First-principles data

BaPbZrNbO6 [I4/mmm]; PBEsol; volume: 13.9 Å³/atom
Cs2AgBiBr6 [Fm-3m]; PBEsol; volume: 35.0 Å³/atom
orthorhombic Ga$_{3}$PSb$_{2}$(100) surface [Imm2], thickness t = 4.2 Å; PET-OMat-S+D3(BJ) (machine-learned potential); surface energy: 0.62 J/m2
LaYNb2O8 [C2]; r2SCAN; lattice constant a: 7.224 Å; lattice constant b: 11.26 Å; lattice constant c: 5.161 Å; β of the conventional cell: 131.4 °
orthorhombic MoSnV$_{2}$O$_{8}$ [Immm]; LDA; magnetic moment: 0.27 μB/atom
marcasite ferrous disulfide [Pnnm], antimony on the sulfur site, site fraction 1/16; PBE; substitution energy: 1.69 eV
cubic Si$_{4}$Ge$_{3}$C [P$\bar{4}$3m], arsenic on the germanium site, site fraction 1/24; PBE+D3(BJ); density of states within about 0.4 eV of the Fermi level: 0.091 states/eV per atom
trigonal InGa$_{2}$As$_{2}$Bi(11$\bar{2}$0) surface [P3m1], thickness t = 8.6 Å; PBE; ionization potential: 4.54 eV
rhombohedral ordered ZnGa$_{0.5}$Al$_{1.5}$O$_{4}$ [R$\bar{3}$m], neutral zinc vacancy defect, pure-element reservoirs, 28-atom supercell; PBE (remark: doubtful: it includes the strain energy of another functional's geometry); formation energy: 6.13 eV
Pb2SSe [P4mm], (110) surface, 9.2 Å film; HSE06@PBE; ionization potential: 4.92 eV
hexagonal Pt$_{2}$Si$_{3}$(0001) surface [P6$_{3}$/mmc], thickness t = 18.1 Å; r2SCAN; density of states within about 0.2 eV of the Fermi level: 0.277 states/eV per atom
CaPbTe2 [R-3m], (11-20) surface, 9.0 Å film; PBEsol; mean distance to the nearest neighbour: 3.048 Å; distance between the film's outermost nuclei: 7.015 Å; shortest distance between two atoms: 3.029 Å
wurtzite cadmium(II) selenide(11$\bar{2}$0) surface, thickness t = 4.3 Å; LDA; ionization potential: 6.09 eV [observed: CdSe (wurtzite, P63mc): ionisation energy 6.62 eV (photothreshold)]
cubic gold (Au) [Fm$\bar{3}$m], (111) surface, thickness t = 14.5 Å; PBE; theoretical band gap: 0.00 eV [observed: bulk Au (Fm-3m): band gap 0 eV (a metal, no gap)]
monoclinic ordered Al$_{0.375}$In$_{0.375}$Ga$_{0.25}$P$_{0.25}$As$_{0.75}$ [Pm]; PBEsol; mean distance from In to its 4 nearest neighbours: 2.583 Å; mean distance from Al to its 4 nearest neighbours: 2.446 Å
tetragonal BiPtHf(110) surface [I4mm], thickness t = 9.7 Å; PBE; surface energy: 0.94 J/m2
orthorhombic ordered AlP$_{0.75}$Sb$_{0.25}$ [Pmm2]; PET-OMAD-S (machine-learned potential); formation energy: -0.42 eV/atom
rhombohedral MoSTe [R3m]; PET-OMAD-S+D3(BJ) (machine-learned potential); volume: 19.2 Å³/atom
trigonal AlInScN$_{3}$ [P3m1], neutral nitrogen vacancy defect (next to 3 Al and 3 Sc), calculated in a cell of 24 atoms; PBEsol; mean outward shift of the defect site's first shell of neighbours: 0.053 Å; largest shift of a host atom: 0.077 Å
triclinic ordered Cd$_{0.5}$Zn$_{0.5}$S$_{0.125}$Te$_{0.875}$ [P1]; r2SCAN; theoretical widest gap near the Fermi level: 0.938 eV; theoretical gap between filled and empty levels: 0.938 eV
cubic boron nitride (BN) [F$\bar{4}$3m]; PET-OMAD-S+D3(BJ) (machine-learned potential); volume: 5.8 Å³/atom [observed: volume 5.91 Å³/atom (diffraction)]
rhombohedral InScO$_{3}$ [R$\bar{3}$]; r2SCAN; electron effective mass: 0.45 m_e
trigonal In$_{5}$BN$_{4}$P$_{2}$ [P3m1], neutral indium vacancy defect (site 5 of 5), calculated in a cell of 36 atoms; PBEsol (remark: doubtful: the moment doesn't fit the electron count, so bands are partly filled on this k-mesh); net spin moment of the cell: 1.553 μB; largest spin moment on one atom: 0.292 μB
tetragonal Ti$_{5}$Te$_{4}$ [I4/m], neutral titanium self-interstitial, calculated in a cell of 27 atoms; PBE; largest shift of a host atom: 0.262 Å
monoclinic ZrTiPTe$_{2}$ [C2/m]; PBE+D3(BJ); mean spacing of the layers: 9.455 Å
triclinic ordered MgPbS$_{0.5}$Se$_{1.5}$ [P1], neutral sulfur vacancy defect (next to 2 Mg and 4 Pb), pure-element reservoirs, 32-atom supercell; r2SCAN; formation energy: 2.82 eV
In2Ga2AlP5 [Imm2]; PBEsol; electron effective mass: 0.13 m_e
monoclinic ordered GaAs$_{0.5}$P$_{0.5}$(010) surface [Cm], thickness t = 17.6 Å; r2SCAN; electron affinity: 3.81 eV
t-tellurium(0001) surface, thickness t = 9.9 Å; PBE+D3(BJ); surface energy: 0.63 J/m2
tetragonal ReTi$_{2}$B$_{2}$ [P4/mbm]; PBEsol; lattice constant a: 5.900 Å; lattice constant c: 3.140 Å [observed: a = 5.898, c = 3.189 Å (diffraction)]
zirconium disulphide (ZrS$_{2}$), neutral antisite sulfur on the zirconium sublattice in a sheet, supercell of 36 atoms at an in-plane biaxial strain of -0.75%; HSE06 (remark: doubtful); electron affinity: 4.98 eV
A-type Y2O3 [P-3m1], N substituting for O (6-fold site), 5.56% N; r2SCAN; theoretical widest gap near the Fermi level: 2.634 eV; theoretical gap between filled and empty levels: 1.029 eV [observed: undoped Y2O3 (Ia-3): band gap 5.6 eV (approximate)]